compound & symmetry & theory & result & observed \\
\hline
Ni$_6$Si$_2$B & P$\bar{6}$2m & DFT (r2SCAN) & formation enthalpy -0.47 eV atom⁻¹ & - \\
CsPbCl$_3$ & R$\bar{3}$ & r2SCAN+rVV10 & formation enthalpy -1.78 eV atom⁻¹ & - \\
TlMgF$_3$ & R$\bar{3}$ & r2SCANh & theoretical E$_g$ 4.60 eV & - \\
TlPdF3 & Fd-3m & DFT (r2SCAN) & max. atomic moment 1.37 μ_B; saturation magnetization 0.00 T; energy by which FM order is favored over the best competing order -65 meV per magnetic atom & - \\
BaCuTiS3 & Cmcm & DFT (r2SCAN) & formation enthalpy -1.59 eV atom⁻¹ & - \\
CuMg$_3$O$_4$ & C2/m & a test of r2SCAN's magnetic order (no splitting calculated) & HSE06-calculated average altermagnetic (AM) splitting of opposite-spin bands 0.000 eV & - \\
Lu$_2$NBr$_2$ & P$\bar{3}$m1 & r2SCAN+rVV10 & crystal density 8.42 g/cm3; energy above the convex hull of competing phases 15 meV/atom; atomization energy per atom 5.33 eV atom⁻¹; total density of states (TDOS) at E$_F$ 0.26 per eV per atom & - \\
KAl$_2$H$_7$ & P$\bar{1}$ & DFT (r2SCAN) & theoretical smallest direct band-gap energy E$_g$,dir 4.36 eV & - \\
BaFe$_2$OS$_2$ & Pmmn & hybrid DFT (HSE06) & theoretical E$_g$ 2.89 eV & - \\
Tl4Ba3O5 & P-3m1 & hybrid DFT (HSE06) & theoretical E$_g$ 1.89 eV & - \\
RbBa2Br5 & I4/mcm & r2SCAN+rVV10 & crystal density 4.50 g/cm3; energy above the convex hull of competing phases 31 meV/atom; atomization energy per atom 3.97 eV atom⁻¹ & - \\
ScTiNiB$_6$ & Pmma & DFT (r2SCAN) & atomic volume 8.7 Å³/atom & - \\
K$_3$Ag$_2$Te$_2$Cl & R$\bar{3}$m & r2SCAN+rVV10 & shear modulus μ 15 GPa; tensile modulus 39 GPa & - \\
Li$_2$PdTeO$_6$ & R3 & DFT (r2SCAN) & r2SCAN high-frequency relative permittivity 4.77 & - \\
LuNi4SnB & F-43m & DFT (r2SCAN) & crystal density 8.91 g/cm3; energy above the convex hull of competing phases 358 meV/atom; atomization energy per atom 4.72 eV atom⁻¹; total density of states (TDOS) at E$_F$ 0.26 per eV per atom & - \\
Rh$_2$SiTe$_2$ & C2/m & r2SCAN+rVV10 & crystal density 8.04 g/cm3; energy above the convex hull of competing phases 167 meV/atom; atomization energy per atom 4.75 eV atom⁻¹; total density of states (TDOS) at E$_F$ 0.26 per eV per atom & - \\
Eu$_2$BrClF$_2$ & P4/nmm & DFT (r2SCAN) & crystal density 6.17 g/cm3; energy above the convex hull of competing phases 1 meV/atom; atomization energy per atom 4.85 eV atom⁻¹ & - \\
NdRuSi & P4/nmm & DFT (r2SCAN) & shear modulus μ 50 GPa; tensile modulus 125 GPa & - \\
MnNb3O6 & Immm & DFT-PBE & atomic volume 11.9 Å³/atom & volume = 11.77 Å³/atom (298 K, diffraction) \\
K$_2$CuP & Cmcm & DFT (r2SCAN) & r2SCAN high-frequency relative permittivity 5.79 & - \\
TiHCl$_2$ & C2/c & r2SCAN+U+rVV10 & atomic volume 19.3 Å³/atom & - \\
CdMnOF$_2$ & Cc & r2SCAN+U & max. atomic moment 4.12 μ_B; saturation magnetization 0.00 T; energy by which FM order is favored over the best competing order -36.5 meV per magnetic atom & - \\
orthorhombic YFeO3 & Pnma & r2SCAN+U & max. atomic moment 3.94 μ_B; saturation magnetization 0.00 T; energy by which FM order is favored over the best competing order -206 meV per magnetic atom & saturation magnetisation = 0.0105 T (orthoferrite, weak net moment) \\
LiFeAlF$_6$ & C2 & r2SCAN+U & formation enthalpy -3.29 eV atom⁻¹ & - \\
CrOsO4 & Pnc2 & r2SCAN+U & crystal density 8.26 g/cm3 & - \\
HoSnBi & Cmcm & r2SCAN+rVV10 & formation enthalpy -0.66 eV atom⁻¹ & - \\
Mg2NiH4 & I-42m & DFT (r2SCAN) & theoretical E$_g$ 0.31 eV & Mg2NiH4 (low-temperature monoclinic, C2/c): band gap = 1.68 eV (powder, resistivity and reflection) \\
Cs$_2$InPaO$_5$ & Imma & DFT (r2SCAN) & magnetic moment 0.00 μB per atom & - \\
Sc$_2$SbAsO$_6$ & R3 & rev-vdW-DF2 & magnetic moment 0.00 μB per atom & - \\
elpasolite Cs$_2$NaScF$_6$ & - & an optimally tuned hybrid with spin-orbit coupling & theoretical E$_g$ 12.18 eV & - \\
Ta$_2$AlB$_6$ & P6/mmm & DFT-PBE & magnetic moment 0.00 μB per atom & - \\
ScPt2Ag & Fm-3m & DFT-PBE & magnetic moment 0.00 μB per atom & - \\